{"compound": "Ruddlesden-Popper Ba2SnO4", "space_group": "No. 139", "system": "-1.2% biaxial strain parallel to (001)", "method": "vdW-DF-C09", "strain energy E_s [meV per atom]": 3.238, "average of the two in-plane principal stresses (tension taken as positive) [GPa]": -2.648}
{"compound": "orthorhombic In3P2As", "space_group": "No. 25", "system": "under biaxial strain of +2% in the (001) plane, other dimensions fixed", "method": "GGA-PBEsol", "strain energy E_s [meV per atom]": 8.529, "average of the two in-plane principal stresses (tension taken as positive) [GPa]": 2.445}
{"compound": "monoclinic W2SSe3", "space_group": "No. 12", "system": "shear strain of +1.5% between the [010] and [100] directions", "method": "PET-OMat-S+D3(BJ) (machine-learned potential)", "strain energy E_s [meV per atom]": 0.234, "shear stress [GPa]": 0.256}
{"compound": "orthorhombic TiMo", "space_group": "No. 65", "system": "uniaxial [010] strain of -2.4%", "method": "SevenNet-l3i5 (machine-learned potential)", "remark": "without LO-TO splitting", "ω_max(Γ) [1/cm]": 226}
{"compound": "triclinic Hf4SO7", "space_group": "No. 1", "method": "DFT-LDA", "distance from hafnium to the furthest atom in its first coordination sphere [angstrom]": 2.418}
{"compound": "tetragonal CaPbHfTiO6", "space_group": "No. 112", "method": "GGA-PBE", "formation enthalpy [eV atom⁻¹]": -2.83}
{"compound": "hexagonal PdIn", "space_group": "No. 187", "method": "GGA-PBEsol", "calculated E_gap [eV]": 0.00, "measured": "PdIn (B2, Pm-3m): band gap 0 eV (a metal, no gap)"}
{"compound": "B2 TiPt", "space_group": "Pm-3m", "method": "GGA-PBE", "density of electronic states g(E) within roughly 0.2 eV on either side of the Fermi level [states/eV per atom]": 1.470, "Fermi-surface average of v_F [10⁵ m/s]": 3.779, "C11 [GPa]": 153.2, "C12 [GPa]": 199.9, "C44 [GPa]": 49.87}
{"compound": "orthorhombic PbGe7", "space_group": "No. 25", "method": "GGA-PBE", "remark": "without LO-TO splitting", "ω_max(Γ) [1/cm]": 261}
{"compound": "TaWN2", "space_group": "P3m1", "system": "+2% biaxial strain in the (11-20) plane", "method": "PET-OMat-S (machine-learned potential)", "average volume per atom [Å3/atom]": 12.7}
{"compound": "cubic Y3TlZnP4", "space_group": "No. 215", "system": "uniaxial [111] strain of -0.8%", "method": "GGA-PBE", "average volume per atom [Å3/atom]": 30.2}
{"compound": "rhombohedral NaNbO3", "space_group": "No. 160", "system": "+1.2% biaxial strain parallel to (11-20)", "method": "GGA-PBE", "average volume per atom [Å3/atom]": 13.0, "measured": "unstrained NaNbO3 (Pbcm): volume 11.88 Å³/atom (diffraction)"}
{"compound": "L11 NiCu", "method": "MACE-MPA-0 (machine-learned potential)", "relative energy E_rel (reference: P4/mmm structure) [meV per atom]": -29.29}
{"compound": "tetragonal Ag3Au5", "space_group": "No. 139", "system": "-1% biaxial strain parallel to (110)", "method": "SevenNet-l3i5 (machine-learned potential)", "strain energy E_s [meV per atom]": 0.749, "average of the two in-plane principal stresses (tension taken as positive) [GPa]": -0.704}
{"compound": "orthorhombic HfSnO4", "space_group": "No. 65", "system": "uniaxial [100] strain of -1.2%", "method": "GW (G0W0 from PBEsol)", "calculated E_gap [eV]": 4.07}
{"compound": "hcp Sc", "space_group": "No. 194", "method": "DFT-LDA", "density of electronic states g(E) within roughly 0.2 eV on either side of the Fermi level [states/eV per atom]": 1.851, "Fermi-surface average of v_F [10⁵ m/s]": 2.569}
{"compound": "V2WRe", "space_group": "Fm-3m", "method": "GGA-PBEsol", "C44 [GPa]": 107.8, "ν (Hill average)": 0.310, "v_L (polycrystal) [km s⁻¹]": 5.660, "v_t (polycrystal) [km s⁻¹]": 2.968, "Debye characteristic temperature from elastic data [K]": 411.8}
{"compound": "alpha-ZrSi", "space_group": "No. 62", "method": "PET-MAD-S 1.6 (machine-learned potential)", "average volume per atom [Å3/atom]": 17.7, "measured": "volume 17.41 Å³/atom (diffraction)"}
{"compound": "L12 Pd3Fe", "space_group": "No. 221", "method": "revPBE", "density of electronic states g(E) within roughly 0.2 eV on either side of the Fermi level [states/eV per atom]": 0.756, "Fermi-surface average of v_F [10⁵ m/s]": 3.208, "degree of spin polarisation around E_F [%]": -46.57, "G_Hill [GPa]": 67.55, "aggregate Young's modulus Y (VRH) [GPa]": 178.3, "C11 [GPa]": 218.3, "measured": "C11 206 GPa (L12 ordered (Cu3Au type), 80 K)"}
{"compound": "HfSSe", "system": "atomically thin sheet", "method": "DFT-LDA", "IP [eV]": 5.90}
{"compound": "Pb4SSeTe2", "space_group": "P2/m", "method": "PET-MAD-S 1.6 (machine-learned potential)", "bulk modulus B_0 [GPa]": 45}
{"compound": "rhombohedral In4GaP3As2", "space_group": "No. 160", "method": "PET-MAD-S 1.6 (machine-learned potential)", "bulk modulus B_0 [GPa]": 62}
{"compound": "tetragonal In2PSb", "space_group": "No. 115", "method": "PET-MAD-S 1.6 (machine-learned potential)", "formation enthalpy [eV atom⁻¹]": -0.25}
{"compound": "PtIn2", "space_group": "Fm-3m", "method": "GGA-PBE", "density of electronic states g(E) within roughly 0.2 eV on either side of the Fermi level [states/eV per atom]": 0.396, "Fermi-surface average of v_F [10⁵ m/s]": 10.98, "G_Hill [GPa]": 27.84, "aggregate Young's modulus Y (VRH) [GPa]": 75.91, "C11 [GPa]": 126.6, "C12 [GPa]": 75.37}
{"compound": "trigonal Ga2TeSe", "space_group": "No. 156", "method": "DFT-LDA", "calculated lowest direct bandgap [eV]": 0.253, "measured": "GaTe0.5Se0.5 (alloy, monoclinic, C2/m): band gap 1.8 eV (nanostructure, photoluminescence)"}
{"compound": "orthorhombic Ta2ZrC3", "space_group": "No. 71", "method": "PET-OMAD-S (machine-learned potential)", "formation enthalpy [eV atom⁻¹]": -0.82}
{"compound": "orthorhombic WTiO4", "space_group": "No. 65", "system": "-1.5% biaxial strain parallel to (001)", "method": "GGA-PBEsol", "average volume per atom [Å3/atom]": 10.6}
{"compound": "orthorhombic HfZr3O8", "space_group": "No. 25", "system": "uniaxial [010] strain of -1.6%", "method": "HSE06@PBE", "calculated E_gap [eV]": 6.16}
{"compound": "Hg2AsI", "space_group": "R3m", "system": "-0.8% biaxial strain in the (0001) plane", "method": "PET-MAD-S 1.6 (machine-learned potential)", "strain energy E_s [meV per atom]": 1.165, "average of the two in-plane principal stresses (tension taken as positive) [GPa]": -0.671}
{"compound": "cubic LaAlO3", "space_group": "Pm-3m", "system": "on the lattice of YAlO3", "method": "GGA-PBEsol", "calculated lowest direct bandgap [eV]": 3.564, "measured": "unstrained LaAlO3 (perovskite, R-3c): band gap 5.6 eV"}
{"compound": "clinopyroxene MgGeO3", "space_group": "No. 15", "system": "uniaxial [001] strain of +3.6%", "method": "r²SCAN", "conduction-band effective mass [m0]": 0.37}
{"compound": "Sr2TiNbO6", "space_group": "P4/mmm", "method": "MACE-MPA-0 (machine-learned potential)", "bulk modulus B_0 [GPa]": 173}